ordered KBr0.75Cl0.25 (Im-3m, no. 229)
functional: r2SCAN
direction-averaged optical dielectric constant: 2.668
zero-frequency electronic refractive index (directional average): 1.633
Δn (n_e − n_o): 0.000

Mg3H4O5 (P-3m1, no. 164)
functional: PBE+D3(BJ)
calculated largest energy gap near the Fermi level: 4.092 eV
calculated ε(lowest unoccupied) − ε(highest occupied): 4.092 eV

t-hafnium(IV) oxide(100), 5.4 Å slab
functional: PBE
conduction band minimum below the vacuum level: 2.04 eV
observed: HfO2 (phase not stated): electron affinity = 2.5 eV

AgI (Fm-3m)
functional: PBEsol
atomic volume: 26.8 Å3/atom
observed: AgI (P6mm): volume = 34.45 Å³/atom (diffraction)

ordered AlP0.5Sb0.5(11-20) (P3m1, no. 156), 4.1 Å slab
functional: PBE+D3(BJ)
E_vac − E_VBM: 5.48 eV

RhCoAl2 (P4/mmm, no. 123)
functional: PBE
ΔE_f: -0.83 eV per atom

wurtzite GaAs (P63mc), (10-10) surface, 10.4 Å film
functional: optB88-vdW
E_vac − E_VBM: 5.02 eV
observed: GaAs (phase not stated): ionisation energy = 5.47 eV (photothreshold)

Zn3Al2SnO8 (Cm, no. 8), lead-for-aluminum substitution (Pb_Al) (site 2 of 2), site fraction 1/4
functional: r²SCAN+SOC
calculated largest energy gap near the Fermi level: 0.952 eV
calculated ε(lowest unoccupied) − ε(highest occupied): 0.000 eV

VTaC2 (R-3m), (11-20) surface, 6.2 Å film
functional: PBE
mean nearest-neighbour (NN) spacing: 2.039 Å
film thickness (nucleus to nucleus): 4.639 Å
minimum nearest-neighbour distance: 1.952 Å

cobalt monoaluminide, (100) surface slab, roughly 8 angstroms thick, using the ordered phase's crystallographic axes, outermost aluminum atoms replaced by germanium
functional: PBE
net spin moment: 0.33 Bohr magnetons per atom

ordered In0.2Ga0.8As0.8Sb0.2(11-20) (R3m, no. 160), 8.3 Å slab
functional: PBEsol
E_vac − E_VBM: 4.84 eV

InAlP2 (P3m1), Pb substituting for Al, 1 in 9
functional: PBE+D3
calculated largest energy gap near the Fermi level: 0.346 eV
calculated ε(lowest unoccupied) − ε(highest occupied): 0.000 eV
observed: In0.5Al0.5P (zincblende random alloy, F-43m): smallest direct gap = 2.6 eV (film, low-temperature optical absorption)

alpha-ThSi2-type lanthanum disilicide(100) (I4_1/amd, no. 141), 6.4 Å slab
functional: PBE
remark: doubtful: it includes the strain energy of another functional's geometry
E_surf: 0.99 J m⁻²

Hf2CN (R-3m, no. 166), neutral carbon vacancy (V_C), supercell of 28 atoms
functional: PBE
density of electronic states g(E) within roughly 0.4 eV on either side of the Fermi level: 0.247 states/eV per atom

ordered Mg0.5Cd0.25Zn0.25O (P3m1, no. 156)
functional: PBEsol
ΔE_f: -1.92 eV per atom

ordered SnSi1.5Ge1.5C (P1, no. 1), boron-for-carbon substitution (B_C) (next to 1 Si), site fraction 1/6
functional: PBE
lattice parameter a: 3.698 Å
unit-cell parameter b: 5.483 Å
lattice constant c: 10.06 Å
average distance from the impurity site to its closest neighbour: 1.979 Å
lattice volume change on a per-atom basis: 0.536 %

alpha-germanium(II) telluride(11-20) (R3m, no. 160), 8.3 Å slab
functional: optB88-vdW
E_vac − E_VBM: 4.65 eV

Mn3SnN (R-3m), P substituting for N, 1 in 6
functional: HSE06
total spin magnetic moment of the cell: 0.000 μ_B
maximum spin magnetic moment on a single atom: 3.360 μ_B

calcium difluoride, (010) surface slab, ~7 Å thick
functional: HSEsol
E_vac − E_VBM: 9.50 eV

YScIn4Al2N8 (Fmm2)
functional: r2SCAN
atomic volume: 11.7 Å3/atom

Ge2CO2 (I-4m2, no. 119), fluorine-for-oxygen substitution (F_O), biaxially strained by -0.5% in the ordered crystal's own (001) plane, 1 out of 10
functional: PBE+D3(BJ)
substitution energy: 0.66 eV

gamma-tin difluoride (P4_12_12, no. 92)
functional: PBE0@PBE
calculated largest energy gap near the Fermi level: 4.787 eV
calculated ε(lowest unoccupied) − ε(highest occupied): 4.787 eV

Ga3P2As(11-20) (P3m1, no. 156), 7.8 Å slab
functional: PBE
E_vac − E_VBM: 5.22 eV

WSSe (P-3m1, no. 164), freestanding sheet, 3 monolayers
functional: optB88-vdW
remark: doubtful
E_vac − E_VBM: 5.43 eV

ordered NiGe0.25Si0.75 (R3, no. 146), antimony-for-germanium substitution (Sb_Ge), site fraction 1/4
functional: PBEsol
substitution energy: 1.61 eV

cadmium dichloride (R-3m, no. 166), freestanding sheet, 2 monolayers
functional: PBEsol+D3
E_vac − E_VBM: 8.08 eV

NbP (P-6m2), (11-20) surface, 11.5 Å film
functional: PBEsol
mean nearest-neighbour (NN) spacing: 2.488 Å
film thickness (nucleus to nucleus): 9.838 Å
minimum nearest-neighbour distance: 2.434 Å

chalcopyrite cadmium germanium diarsenide(110) (I-42d, no. 122), 4.2 Å slab
functional: r2SCAN
E_surf: 0.49 J m⁻²

Cd8Zn4Se5S3Te4 (P1, no. 1)
functional: r2SCAN
atomic volume: 27.8 Å3/atom

Ta2NbGe6 (C222, no. 21)
functional: PBE
density of electronic states g(E) within roughly 0.4 eV on either side of the Fermi level: 0.346 states/eV per atom

beta-LiAsSe2(010), 10.8 Å slab
functional: PBEsol
E_vac − E_VBM: 5.21 eV

chalcopyrite silver selenogallate(110), 8.4 Å slab
functional: HSE06
calculated bandgap: 2.38 eV
observed: bulk AgGaSe2 (chalcopyrite, I-42d): band gap = 1.8 eV (298 K, direct)